First-principles data

Formula; Symmetry; System; Functional; V/N [Å³ per atom]; experimental value
TaMoC2; P4/mmm; -; PBEsol; 10.6; -
Mg5Cd2O7; I4/mmm; -; PET-MAD-S 1.6 (machine-learned potential); 10.7; -
WMoN2; P-3m1; -3% uniaxial strain along [1-100]; PET-OMat-S (machine-learned potential); 10.0; -
wurtzite InAs; P63mc; -; LDA; 27.3; InAs (F-43m): volume 27.79 Å³/atom (diffraction)
monoclinic InGaO₃; Cm, No. 8; -; PET-MAD-S 1.6 (machine-learned potential); 12.1; InGaO3 (P63/mmc): volume 11.42 Å³/atom (diffraction)
Na2PdC2; P-3m1; -; PBEsol; 17.9; -
L12 ScGa3; Pm-3m; -; PET-OMat-S (machine-learned potential); 17.5; volume 17.17 Å³/atom (diffraction)
MgGeSi2P4; I-4; -; PBE; 21.0; -
monoclinic Tl₂Hf₂MnF₁₄; C2/m, No. 12; -; PBE+U; 16.5; -
monoclinic Fe₂PtPdNi₈; Pm, No. 6; -; PBE; 11.9; -
B1 scandium(III) nitride; -; uniaxial strain ε = +0.5% along [001]; PBEsol; 11.2; unstrained ScN (Fm-3m): volume 10.94 Å³/atom (diffraction)
monoclinic Ge₅HfN₈; Pm, No. 6; -; PBEsol; 13.2; -
1T-HfS2; P-3m1; +1% uniaxial strain along [1-100]; r²SCAN+D3(BJ)-ATM; 22.7; -
BN; F-43m; -; r2SCAN; 5.9; volume 5.91 Å³/atom (diffraction)
cubic lead zirconium oxide; -; initial space group: Pm-3m; PBE; 14.6; PbZrO3 (Pbam): volume 14.27 Å³/atom (100 K, diffraction)
orthorhombic CoWP; Pnma, No. 62; uniaxial strain ε = +2% along [010]; PW91; 12.4; -